Q: What does DFT (PBE) give for cubic Ni3O4 (Fd-3m)?
A: The calculated electronic band gap is 0.00 eV.

Q: What does vdW-DF-cx give for monoclinic Mo4S3Te5 (Pm) (biaxially strained by +3% in the (001) plane)?
A: The electronic DOS in a window of about ±0.4 eV centered on the Fermi energy is 0.403 states/eV per atom.

Task: estimate the SevenNet-l3i5 (machine-learned potential) result for Ba2SrTi3O9 (Cm).
Answer: lowest Γ-point phonon frequency excluding acoustic modes (imaginary reported as negative) 81.37 cm⁻¹

Task: estimate the GFN1-xTB (tight binding) result for AgBr (F-43m).
Answer: cell volume per atom 31.6 Å^3/atom
Experimentally, AgBr (Fm-3m) has a volume of 24.07 Å³/atom (diffraction).